InYAl2N4 [P3m1, No. 156] | GW (G0W0@PBE) | calculated energy band gap: 2.3 eV
Y3In2GaN6 [P4mm, No. 99] | HSE03 | calculated energy band gap: 1.1 eV
Hg2AsCl [P3m1, No. 156] | PBE+D3(BJ) | enthalpy of formation: -0.1 eV per atom
Mg2Sn [Fm-3m, No. 225], fixed Mg2Pb cell | DFT (PBE) | density of electronic states g(E) within roughly 0.2 eV on either side of the Fermi level: 0.104 states/eV per atom
Mg2CdSn5O8 [Pm, No. 6] | r2SCAN meta-GGA (remark: doubtful: it includes the strain energy of another functional's geometry) | enthalpy of formation: -1.6 eV per atom
GeSi2C3 [P6_3mc, No. 186], fixed TiSi2C3 cell | GLLB-SC | hole conductivity effective mass (directional harmonic mean): 0.505 m₀
RbLi2CuS2 [P-6m2] | DFT-LDA (remark: doubtful) | density of electronic states g(E) within roughly 0.2 eV on either side of the Fermi level: 0.043 states/eV per atom
Al2BN3, sheet, both in-plane lattice constants changed by -2% | DFT (PBE) | lowest zone-centre optic mode frequency (negative when imaginary): 108.4 1/cm
CaZn2P2 [P-3m1, No. 164], fixed CaZn2As2 cell | DFT (PBE) | calculated energy band gap: 0.8 eV
ScAlO3 [R3c, No. 161], -1% uniaxial deformation along [1-100] | DFT (PBEsol) | calculated Eg^dir: 4.867 eV
Ga2Al5As7 [C2, No. 5], C2 ordering, 48% unlike pairs | MACE-MPA-0+D3(BJ) (machine-learned potential) | G_VRH: 35.58 GPa | VRH Young's modulus: 93.69 GPa
Ca2CuO2Cl2 [I4/mmm, No. 139], +2.4% (001) biaxial strain | PET-OMAD-S (machine-learned potential) | volume: 16 Å^3/atom; vs expt.: unstrained Ca2CuO2Cl2 (I4/mmm): volume 15.99 Å³/atom (diffraction)